First-principles data

1. Ge1 Si4 Sn1 (Cm, No. 8): DFT (PBE) density of states within about 0.4 eV of the Fermi level 0.041 states/eV per atom
2. diamond cubic Si (Fd-3m): DFT-LDA calculated band gap 0.45 eV; vs expt.: band gap 1.11 eV (300 K)
3. Pb3HfZr2O9 (Cmmm): MACE-MPA-0 (machine-learned potential) (remark: without LO-TO splitting) top optical phonon 764 cm-1
4. F6 Fe1 Li1 Pt1 (P-31c, No. 163): r2SCAN meta-GGA largest spin moment on one atom 4.200 μB
5. Nb1 O8 Ta2 W1 (Imm2, No. 44), (001) plane strained biaxially by -1.6%: PET-MAD-S 1.6 (machine-learned potential) volume 11.4 Å³/atom
6. ZrWN2 (R-3m): DFT (PBE) energy of formation -0.79 eV/atom
7. beta-Si3N4 (P6_3/m, No. 176), 4 GPa, relaxed from P63/m: DFT-LDA calculated smallest direct gap 4.431 eV; vs expt.: Si3N4 (Fd-3m) at ambient pressure: band gap 5.05 eV
8. K1 Li1 Na2 O2 (I4mm, No. 107): DFT (PBEsol) lowest optical phonon at the zone centre (negative if imaginary) 52.81 cm⁻¹, mean electronic relative permittivity 3.208, long-wavelength refractive index (mean over directions) 1.791